Measurements on unstrained InMg (P4/mmm) find a volume of 23.03 Å³/atom (diffraction). With PBE, we obtain for InMg (P4/mmm) (ε_biax = +1% in the (110) plane) a cell volume per atom of 23.9 Å³/atom.
Calculations on Ge₆SSe₂Te₃ (C2) with PW91 (remark: doubtful: the gap is so narrow that the bands may be inverted) yield an orientationally averaged effective hole mass (harmonic average) of 0.119 m₀.
With revPBE, we obtain for Nb5C2N3 (C2/m) a cell volume per atom of 11.2 Å³/atom.
With GFN1-xTB (tight binding), we obtain for B₃N₂P (P6₃/mmc) (remark: doubtful: it relaxed to a cell whose proportions differ from the given one's by over 8%) a lowest Γ-point phonon frequency excluding acoustic modes (imaginary reported as negative) of -624.8 cm-1.
With PET-OMat-S (machine-learned potential), we obtain for monoclinic CoSb₂ (ε_biax = +1% in the (001) plane) a total energy per atom referenced to zero strain of 2.521 meV/atom and an average in-plane stress (σxx + σyy)/2 (tensile > 0) of 1.903 GPa.
With PBE, we obtain for SnSiO₄ (Cmmm) (ε_biax = -0.8% in the (100) plane) a total energy per atom referenced to zero strain of 2.025 meV/atom and an average in-plane stress (σxx + σyy)/2 (tensile > 0) of -3.934 GPa.
With LDA+U, we obtain for VLiO₂ (P4/mmm) (remark: not the ground state) a calculated E_gap of 0.00 eV.
Calculations on TaP (I4₁md) with r2SCAN yield a lowest Γ-point phonon frequency excluding acoustic modes (imaginary reported as negative) of 141.8 cm-1.
In the lab, SiC (α (hexagonal), P63mc) shows a density of 3.217 g/cm³. With LDA, we obtain for SiC (R-3m) a length of lattice vector a of 3.067 Å, a unit-cell edge length c of 15.88 Å, a calculated density of 3.088 g/cm³ and a mean nearest-neighbour distance of 1.741 Å.
With PBEsol, we obtain for Rh2Ni3Al10 (P4/mmm) (+4.5% biaxial strain in the (001) plane) a density of states within about 0.4 eV of the Fermi energy of 0.405 states/eV per atom, a total energy per atom referenced to zero strain of 43.29 meV/atom and an average in-plane stress (σxx + σyy)/2 (tensile > 0) of 9.379 GPa.
With HSEsol, we obtain for HP3-SiS₂ (-1.5% uniaxial deformation along [100]) a calculated E_gap of 3.86 eV.
Calculations on Rb4TiPtCl12 (P-3m1) with HSE06 yield a calculated E_gap of 3.26 eV.
With PBEsol, we obtain for TiHfN₂ (Pmmn) (ε_biax = -3% in the (001) plane) a density of states within about 0.2 eV of the Fermi energy of 0.351 states/eV per atom.
As measured, SiSe2 (Ibam) has a volume of 28.25 Å³/atom (diffraction). With PBE+D3(BJ), we obtain for SiSe₂ (P4₂/mnm) a cell volume per atom of 20.9 Å³/atom.
Calculations on HgZn₅S₆ (P3m1) with LDA yield a calculated E_gap of 0.92 eV.
Calculations on Re₂CsO₆ (Fd-3m) with WC yield a density of states within about 0.4 eV of the Fermi energy of 0.611 states/eV per atom, a spin polarisation in the vicinity of the Fermi level of 1.92 % and a largest on-site spin moment of 0.694 μB.
Experiment gives NiAl (Pm-3m) a volume of 11.96 Å³/atom (diffraction). Calculations on B2 NiAl (Pm-3m) with revPBE yield a cell volume per atom of 12.3 Å³/atom.
Calculations on VRhBa₂O₆ (Fm-3m) with r2SCAN yield a largest on-site spin moment of 0.000 μB.
With revPBE, we obtain for InCuC₂O₆ (R-3) (remark: doubtful) an electron effective mass m* of 0.74 m₀.
With PBE, we obtain for GaInSbAs (R3m) a cell volume per atom of 29.9 Å³/atom.
When K4P3 (Cmcm) is measured, the volume is 29.86 Å³/atom (diffraction). With PET-OMat-S (machine-learned potential), we obtain for K₄P₃ (Cmcm) a cell volume per atom of 30.9 Å³/atom.
With PBE, we obtain for WSnO₅ (Pmn2₁) a calculated E_gap of 0.91 eV.
With PET-OMAD-S (machine-learned potential), we obtain for Sr2SnO4 (I4/mmm) (on the lattice of Sr2TiO4) a lowest Γ-point phonon frequency excluding acoustic modes (imaginary reported as negative) of 117.7 cm-1.
Calculations on Bi₃Sb₅ (Cm) (Cm configuration, 58% heteroatomic pairs) with r2SCAN (remark: doubtful: it includes the strain energy of another functional's geometry) yield a ΔHf of 0.00 eV atom⁻¹.
Measurements on FeSi (phase not stated) find a saturation moment per atom of 0.1 μB (5 K, disordered alloy, per Fe atom, magnetisation measurements). Calculations on FeSi (P6/mmm) with PBE yield a total magnetic moment per atom of 0.59 Bohr magnetons per atom.
Calculations on KLaNBr (R3m) (+0.8% biaxial strain in the (11-20) plane) with PBEsol yield a lowest Γ-point phonon frequency excluding acoustic modes (imaginary reported as negative) of 68.21 cm-1, a one-third of the trace of the high-frequency dielectric tensor of 4.901 and a long-wavelength refractive index n∞ averaged over polarisation directions of 2.214.
With r2SCAN, we obtain for SiGe (R-3m) (lattice fixed to that of SiSn) a mean nearest-neighbour distance of 2.588 Å and a mean Ge-site bond distance (CN = 4) of 2.616 Å.
Calculations on Zn₃CdSSe₃ (R3m) with LDA (remark: without LO-TO splitting) yield a highest phonon wavenumber at q = 0 (without LO–TO splitting) of 292 cm-1.
Calculations on ZrHf₂CN (R3m) (-1.5% biaxial strain in (0001), no Poisson relaxation) with PBEsol yield a density of states within about 0.2 eV of the Fermi energy of 0.680 states/eV per atom, a total energy per atom referenced to zero strain of 8.587 meV/atom and an average in-plane stress (σxx + σyy)/2 (tensile > 0) of -6.647 GPa.
With r2SCAN, we obtain for an ultrathin sheet of Mo₂S₃Te (biaxially strained in plane by -3%) an orientationally averaged effective hole mass (harmonic average) of 4.763 m₀, a total energy per atom referenced to zero strain of 29.16 meV/atom and an avg. in-plane σ2D (tension > 0) of -5.235 N/m.
Calculations on BiPb₁₁ (Pmm2) (+1.6% uniaxial deformation along [001]) with PBEsol yield a calculated density of 11.48 g/cm³.
With MACE-MPA-0 (machine-learned potential), we obtain for Sr2NbTiO6 (P4/mmm) a single-crystal elastic constant C44 of 76.36 GPa.